{"compound": "SbVO4", "space_group": "I-4m2", "method": "PBEsol+U", "remark": "not the ground state", "maximum spin magnetic moment on a single atom [Bohr magnetons]": 1.845}
{"compound": "orthorhombic CdZnMn4O8", "space_group": "F222", "system": "+3% biaxial strain in the (001) plane", "method": "LAK", "maximum spin magnetic moment on a single atom [Bohr magnetons]": 3.692}
{"compound": "hexagonal MoReSe4", "space_group": "P-6m2", "method": "rev-vdW-DF2", "remark": "doubtful", "maximum spin magnetic moment on a single atom [Bohr magnetons]": 0.281}
{"compound": "monoclinic Y2CoSiGe", "space_group": "C2/m", "method": "DFT (PBE)", "maximum spin magnetic moment on a single atom [Bohr magnetons]": 0.000}
{"compound": "orthorhombic MnGe2Cr2O6", "space_group": "Pnnm", "method": "PBE+U", "maximum spin magnetic moment on a single atom [Bohr magnetons]": 4.610}
{"compound": "cubic Ba2LuRuO6", "space_group": "Fm-3m", "method": "revPBE", "remark": "not the ground state", "maximum spin magnetic moment on a single atom [Bohr magnetons]": 1.821, "measured": "ordered moment 2.06 μB (powder, for Ru, neutron diffraction)"}
{"compound": "tetragonal potassium tetrafluoronickelate (K2NiF4)", "space_group": "I4/mmm", "system": "+1.5% shear strain between [100] and [001]", "method": "PBE+U", "maximum spin magnetic moment on a single atom [Bohr magnetons]": 1.792, "measured": "unstrained K2NiF4 (K2NiF4 type, I4/mmm): ordered moment 2 μB (for Ni)"}
{"compound": "CdMnTi2O6", "space_group": "R3", "system": "+1.2% shear strain between [11-20] and [0001]", "method": "DFT (PBE)", "maximum spin magnetic moment on a single atom [Bohr magnetons]": 4.001, "energy relative to the unstrained structure [meV per atom]": 0.195, "shear stress [GPa]": 0.447}
{"compound": "tetragonal AgZnCrF6", "space_group": "P42nm", "method": "PBE+U", "maximum spin magnetic moment on a single atom [Bohr magnetons]": 2.930}
{"compound": "cubic Co3Cd2C", "space_group": "P4332", "method": "DFT (PBE)", "maximum spin magnetic moment on a single atom [Bohr magnetons]": 0.750}
{"compound": "hexagonal Na3Ag3FeO4", "space_group": "P63mc", "method": "DFT (r2SCAN)", "maximum spin magnetic moment on a single atom [Bohr magnetons]": 3.730}
{"compound": "orthorhombic Bi2Cr4O9", "space_group": "Pbam", "method": "PBE+U", "maximum spin magnetic moment on a single atom [Bohr magnetons]": 3.050}
{"compound": "Li2MnCl4", "space_group": "Cmmm", "system": "on the lattice of Li2CoCl4", "method": "r2SCAN+rVV10", "maximum spin magnetic moment on a single atom [Bohr magnetons]": 4.381}
{"compound": "Fe2MoO6", "space_group": "P42/mnm", "method": "PBE+U", "maximum spin magnetic moment on a single atom [Bohr magnetons]": 4.280}
{"compound": "KRb3Ni2O4", "space_group": "Amm2", "system": "+2.4% biaxial strain in the (001) plane", "method": "WC", "maximum spin magnetic moment on a single atom [Bohr magnetons]": 1.185}
{"compound": "CuFeC2O6", "space_group": "R-3", "system": "-1.5% biaxial strain in the (0001) plane", "method": "DFT (PBE)", "maximum spin magnetic moment on a single atom [Bohr magnetons]": 3.806, "energy relative to the unstrained structure [meV per atom]": 3.739, "average in-plane stress (tensile positive) [GPa]": -3.716}
{"compound": "tetragonal Ni3Al2", "space_group": "P4/mmm", "system": "+2.25% biaxial strain in the (001) plane, other dimensions held", "method": "DFT (PBEsol)", "remark": "doubtful", "maximum spin magnetic moment on a single atom [Bohr magnetons]": 0.179}
{"compound": "R-phase BFO", "system": "+1.5% biaxial strain in the (0001) plane, other dimensions held", "method": "DFT (PBE)", "maximum spin magnetic moment on a single atom [Bohr magnetons]": 3.722, "energy relative to the unstrained structure [meV per atom]": 4.750, "average in-plane stress (tensile positive) [GPa]": 4.209, "measured": "BiFeO3 (R3c): ordered moment 3.9 μB (for Fe, give or take 0.2, including the spin that spreads onto neighbouring oxygen, at 5 K, by inelastic neutron scattering, on a single crystal)"}
{"compound": "monoclinic MnZnSe2", "space_group": "C2/m", "system": "-2% biaxial strain in the (001) plane", "method": "DFT (PBEsol)", "maximum spin magnetic moment on a single atom [Bohr magnetons]": 3.978, "energy relative to the unstrained structure [meV per atom]": 6.178, "average in-plane stress (tensile positive) [GPa]": -2.510}
{"compound": "rutile nickel difluoride", "space_group": "P42/mnm", "method": "PBE+U", "maximum spin magnetic moment on a single atom [Bohr magnetons]": 1.867, "measured": "ordered moment 2 μB (tetragonal, for Ni, 23 K)"}
{"compound": "tetragonal FeGaAl2", "space_group": "P42/mnm", "method": "DFT (PBE)", "maximum spin magnetic moment on a single atom [Bohr magnetons]": 0.000}
{"compound": "tetragonal EuPd2Bi2", "space_group": "P4/nmm", "method": "PBE+U", "maximum spin magnetic moment on a single atom [Bohr magnetons]": 6.750}
{"compound": "tetragonal PbVO3", "system": "+1.6% biaxial strain in the (110) plane", "method": "DFT (r2SCAN)", "maximum spin magnetic moment on a single atom [Bohr magnetons]": 1.013, "energy relative to the unstrained structure [meV per atom]": 3.030, "average in-plane stress (tensile positive) [GPa]": 2.518}
{"compound": "perovskite SrVO3", "system": "spins alternating (110) planes", "method": "DFT (PBEsol)", "remark": "doubtful", "maximum spin magnetic moment on a single atom [Bohr magnetons]": 0.001}
{"compound": "rhombohedral Li2CoMn3O8", "space_group": "R-3m", "method": "hybrid DFT (HSE06)", "maximum spin magnetic moment on a single atom [Bohr magnetons]": 2.372}
{"compound": "triclinic RbV8O16", "space_group": "P-1", "method": "PBE+U", "maximum spin magnetic moment on a single atom [Bohr magnetons]": 1.490}
{"compound": "rhombohedral ScBiFe2O6", "space_group": "R3", "system": "at 3 GPa", "method": "DFT (PBEsol)", "maximum spin magnetic moment on a single atom [Bohr magnetons]": 3.669}
{"compound": "tetragonal Sr5Co2MoO10", "space_group": "I4/mmm", "method": "DFT (r2SCAN)", "maximum spin magnetic moment on a single atom [Bohr magnetons]": 2.570}
{"compound": "RbEu2Ta3O10", "space_group": "P4/mmm", "method": "PBE+U", "maximum spin magnetic moment on a single atom [Bohr magnetons]": 6.720}
{"compound": "monoclinic VBrCl", "space_group": "Cm", "system": "at 0.5 GPa", "method": "PBE0", "remark": "doubtful: differences from other cells or methods may come from unequal k-meshes, smearings or other settings", "maximum spin magnetic moment on a single atom [Bohr magnetons]": 2.453}
{"compound": "monoclinic MnHg2Te3", "space_group": "Cm", "method": "DFT (r2SCAN)", "maximum spin magnetic moment on a single atom [Bohr magnetons]": 4.245}
{"compound": "tetragonal SrCaCr2O4", "space_group": "I4/mmm", "method": "DFT (PBE)", "remark": "not the ground state; doubtful", "maximum spin magnetic moment on a single atom [Bohr magnetons]": 2.265}